We ran r2SCAN+rVV10 on K2NiF4-type barium orthoplumbate and found that its bulk modulus K is 102 GPa. When CsLiTeO4 (space group I-4) is calculated with r2SCAN meta-GGA, the magnetization M is 0.00 Bohr magnetons per atom. When Mg$_{16}$NS$_{15}$ (space group Fmm2) is calculated with r2SCANh (remark: the magnetic order is undecided), the maximum local moment m$_{max}$ is 0.65 μB, the μ_0M_s is 0.00 T and the ferromagnetic stabilization energy relative to the lowest competing magnetic order is 0.0 meV per magnetic atom. When Sr2La2O5 (space group Cmce) is calculated with derived from HSE06, and from the study of doping limits (r2SCAN, against HSE06's band edges), the energy difference between the n-type and p-type doping limits is 2.80 eV. When Au8SbO4(AsO4)7 (space group C2) is calculated with HSE06 hybrid DFT, the computed E$_{gap}$ is 3.65 eV. When aluminium niobate (space group Cm) is calculated with HSE06 hybrid DFT, the magnetization M is 0.00 Bohr magnetons per atom. When ScRh4Cd3 (space group I4/mmm) is calculated with r2SCAN meta-GGA, the ρ$_{calc}$ is 10.16 g/cc, the signed distance to the hull of all other phases (positive above) is 16 meV atom⁻¹, the cohesive energy is 4.04 eV atom⁻¹ and the D(E$_F$) is 0.40 per eV per atom. We ran r2SCAN+rVV10 on hexagonal magnesium diboride and found that its ρ$_{calc}$ is 2.67 g/cc, its cohesive energy is 4.99 eV atom⁻¹ and its D(E$_F$) is 0.217 per eV per atom. Experiment gives it a density of 2.63 g/cm³ (hexagonal, theoretical density from lattice) and a cohesive energy of 323.3 kcal/mol, or 4.673 eV per atom (derived from the formation enthalpy). When ThIr3Si2 (space group P6/mmm) is calculated with r2SCAN+rVV10, the bulk modulus K is 241 GPa. When the lanthanum yttrium telluride LaYTe$_3$ (space group Cmcm) is calculated with r2SCAN meta-GGA, the magnetization M is 0.00 Bohr magnetons per atom. We ran DD-RSH-CAM with spin-orbit coupling on molybdite (molybdic oxide) and found that its computed E$_{gap}$ is 4.23 eV. As measured, MoO3 (Pnma) has a band gap of 2.9 eV (direct). When interstitial S in PdAs2O6 (space group P-31m) is calculated with r2SCAN meta-GGA (remark: for that concentration alone), the E$_b$ of one added S atom is -4.16 eV. We ran r2SCAN meta-GGA on the lanthanum silver cadmium phosphide LaAgCdP$_2$ (space group P3m1) and found that its magnetization M is 0.00 Bohr magnetons per atom. When the (010) beta-mercury peroxide surface is calculated with r2SCAN meta-GGA, the ionisation energy is 5.26 eV. We ran r2SCAN meta-GGA on Ba$_3$NF$_3$ (space group P2$_1$/m) and found that its volume is 22.8 Å³/atom. When the (20-1) surface of Ru-Ir compound Ru$_2$Ir$_3$ (space group C2/c) is calculated with BEEF-vdW, on RPBE's structures, the energy of adsorption E$_{ad}$ of hydrogen at the BEEF-vdW level is -0.39 eV, the energy of adsorption E$_{ad}$ of sulfur at the BEEF-vdW level is -2.33 eV and the BEEF-vdW adsorption energy difference (H minus S) is 1.94 eV. When the (110) alpha-copper indium diselenide surface is calculated with r2SCAN+rVV10, the surface formation energy is 0.54 J/m2. We ran G0W0@r2SCAN on Ba2InO3F (space group P4/nmm) and found that its computed E$_g$ (G0W0) is 4.32 eV. Measurements on Ba2InO3F (P4/nmm) find a band gap of 4.28 eV (powder, diffuse reflectance). When PtNb8Se20 (space group C2/m) is calculated with r2SCAN+rVV10, the volume is 22.6 Å³/atom. When the cesium hafnium oxide Cs$_2$HfO$_3$ (space group Cmcm) is calculated with r2SCAN+rVV10, the bulk modulus K is 52 GPa. We ran r2SCAN meta-GGA on the tantalum carbide Ta$_6$C$_5$ (space group C2/m) and found that its ρ$_{calc}$ is 14.45 g/cc, its signed distance to the hull of all other phases (positive above) is -11 meV atom⁻¹, its cohesive energy is 8.52 eV atom⁻¹ and its D(E$_F$) is 0.30 per eV per atom. When ThP2S6 (space group P42/m) is calculated with r2SCAN meta-GGA, the magnetization M is 0.00 Bohr magnetons per atom. When the Rb-Y-Pt compound RbY$_3$Pt$_8$ (space group R3m) is calculated with r2SCAN meta-GGA, the magnetization M is 0.00 Bohr magnetons per atom. When the zirconium palladium antimonide Zr$_5$PdSb$_3$ (space group P6$_3$/mcm) is calculated with r2SCAN meta-GGA, the ρ$_{calc}$ is 8.08 g/cc, the signed distance to the hull of all other phases (positive above) is -18 meV atom⁻¹, the cohesive energy is 5.30 eV atom⁻¹ and the D(E$_F$) is 0.60 per eV per atom.